First-principles data

Crystal; Space group; Case; Functional; Remark; Atomic volume [Å3/atom]; lab value
AuInSn2; P4mm; -; HSE06; doubtful: it relaxed to a cell whose proportions differ from the given one's by over 8%; 24.0; -
MgCu2SnTe3Se; Cm; -; SevenNet-0 (machine-learned potential); -; 29.3; -
CdTiSO6; P312; -; r²SCAN+rVV10; -; 10.7; -
Ba2OsBiO6; R-3; at 6 GPa; AM05; not the ground state; 14.6; -
L12 PtNi3; -; -2% biaxial strain in the (110) plane; MEAM (force field); -; 11.7; -
In2Ga6Se7S; P3m1; +0.5% biaxial strain in the (0001) plane; PET-MAD-S 1.6+D3(BJ) (machine-learned potential); -; 25.4; -
AgGeSeS2; C2/m; -; r²SCAN+D3(BJ); -; 23.0; -
AlP; P-6m2; -; PBEsol; -; 16.4; -
BaPt2Zn2; I4/mmm; at 3 GPa; HISS; -; 20.4; -
SnSiO3; R-3; -; r2SCAN; -; 14.0; -
SbInF6; R-3; -; PBEsol; -; 17.9; -
TiSi3O8; Pmmm; -; MS-B86bl; -; 8.7; -
K3HF2; P-3m1; -; PET-MAD-S 1.6 (machine-learned potential); -; 19.8; -
YGa4AlN6; P3m1; -; r2SCAN; -; 12.2; -
SrMgOTe; P6_3mc; -; r2SCAN; -; 24.8; -
10H-SiC; P3m1; +0.5% biaxial strain in the (10-10) plane; r2SCAN; -; 10.4; unstrained SiC (P3m1): volume = 10.34 Å³/atom (diffraction)